Calculated properties

Crystal  Symmetry  Case  Method  Remark  Result  measured
Y3Rh(1 0 0) slab  Pnma  7.1 Å thick  r2SCAN  -  average DOS within approximately ±0.2 eV of the Fermi level 1.420 states/eV per atom  -
YbAu2Si2  -  (100) surface slab, thickness ≈ 11 Å  PBEsol  doubtful  average DOS within approximately ±0.2 eV of the Fermi level 1.589 states/eV per atom  -
VWAl  P3m1  -  MS0  -  average DOS within approximately ±0.2 eV of the Fermi level 0.385 states/eV per atom; Fermi-surface average of vF 4.244 10⁵ m/s  -
NiCu2Al(1 0 0) slab  I-4m2  7.2 Å thick  r2SCAN+rVV10  doubtful  average DOS within approximately ±0.2 eV of the Fermi level 0.389 states/eV per atom  -
L12 Fe3Pt  Pm-3m  -  r2SCAN  -  average DOS within approximately ±0.2 eV of the Fermi level 0.951 states/eV per atom; Fermi-surface average of vF 2.996 10⁵ m/s; degree of spin polarisation around EF -75.70 %; largest on-site spin moment 3.103 μ_B  ordered moment 2.7 μB (for Fe)
RhNiAl2  -  (110) surface slab, approximately 12 Å thick, with Ti on the outermost Al sites  HSE06  doubtful  average DOS within approximately ±0.2 eV of the Fermi level 0.381 states/eV per atom  -
ordered In0.25Ga0.75As0.25Sb0.75  Cm  -  BEEF-vdW  -  average DOS within approximately ±0.2 eV of the Fermi level 0.407 states/eV per atom  -
Mg5Bi(10-10) slab  R32  8.0 Å thick  HSE03  -  average DOS within approximately ±0.2 eV of the Fermi level 0.377 states/eV per atom  -